First-principles data

Si₃Mo₂C₂N₃ (R3m, rhombohedral) (under 16 GPa) was studied in DFT (r2SCAN), where its near-Fermi-level density of states (DOS, window half-width ≈ 0.2 eV) equals 0.193 states/eV per atom.
Within DFT (r2SCAN), WMoRu5Ag (Amm2) (+2.4% biaxial strain in the (001) plane, other dimensions held) (remark: doubtful: the average over energy may be far from the value at the Fermi level itself, and can even change the other way) is found to have a near-Fermi-level density of states (DOS, window half-width ≈ 0.2 eV) of 0.786 states/eV per atom.
Within DFT (PBEsol), the uranium copper silicide UCu₂Si₂ (P4/nmm, tetragonal) (biaxial ε∥ = +3%, (100) plane) is found to have a near-Fermi-level density of states (DOS, window half-width ≈ 0.2 eV) of 1.593 states/eV per atom, a spin polarisation in the vicinity of the Fermi level of 79.94 %, a maximum site-projected spin moment of 1.952 μB, a strain energy per atom of 16.29 meV atom⁻¹ and a mean in-plane stress σ∥ (positive = tensile) of 5.410 GPa. Measurements on unstrained UCu2Si2 (I4/mmm) find an ordered moment of 2 μB (for U, neutron powder diffraction).
Within WC, intermetallic PtPd₂Au (P4/mmm, tetragonal) is found to have a near-Fermi-level density of states (DOS, window half-width ≈ 0.2 eV) of 1.531 states/eV per atom and an average electron speed at the Fermi level of 2.655 10⁵ m/s.
Pd6NiBi (P4/mmm) (+2% uniaxial strain along [001]) was studied in DFT (r2SCAN), where its near-Fermi-level density of states (DOS, window half-width ≈ 0.2 eV) equals 1.014 states/eV per atom, its spin polarisation in the vicinity of the Fermi level equals -52.71 % and its maximum site-projected spin moment equals 1.183 μB.
Within SCAN, intermetallic RhCu₇ (P6̄m2, hexagonal) (under 10 GPa) is found to have a near-Fermi-level density of states (DOS, window half-width ≈ 0.2 eV) of 0.365 states/eV per atom.
CuSe (I4/m) (on the lattice of AuSe) was studied in hybrid DFT (HSE06), where its near-Fermi-level density of states (DOS, window half-width ≈ 0.2 eV) equals 0.339 states/eV per atom.
the niobium gallium carbide Nb₄GaC₂ (R3̄m, rhombohedral) (uniaxial strain ε = +2% along [112̄0]) was studied in DFT (r2SCAN), where its near-Fermi-level density of states (DOS, window half-width ≈ 0.2 eV) equals 0.399 states/eV per atom, its strain energy per atom equals 4.751 meV atom⁻¹ and its uniaxial stress σ (positive in tension) equals 5.276 GPa.
intermetallic Pt₂In (P6₃/mmc, hexagonal) was studied in DFT (PBEsol), where its near-Fermi-level density of states (DOS, window half-width ≈ 0.2 eV) equals 0.299 states/eV per atom.
intermetallic Fe₄NiGa₂ (R3̄m, rhombohedral) (biaxial ε∥ = +0.75%, (0001) plane) was studied in MS-B86bl, where its near-Fermi-level density of states (DOS, window half-width ≈ 0.2 eV) equals 0.520 states/eV per atom, its spin polarisation in the vicinity of the Fermi level equals -4.66 % and its maximum site-projected spin moment equals 2.367 μB.
Within hybrid DFT (HSE06), the iridium rhodium silicide IrRhSi₂ (P2₁/m, monoclinic) (remark: doubtful: the average over energy may be far from the value at the Fermi level itself, and can even change the other way) is found to have a near-Fermi-level density of states (DOS, window half-width ≈ 0.2 eV) of 0.155 states/eV per atom.
Zr3AlC (Pm-3m) (+0.5% biaxial strain in the (001) plane) was studied in DFT (PBEsol), where its near-Fermi-level density of states (DOS, window half-width ≈ 0.2 eV) equals 0.446 states/eV per atom, its strain energy per atom equals 0.754 meV atom⁻¹ and its mean in-plane stress σ∥ (positive = tensile) equals 1.637 GPa.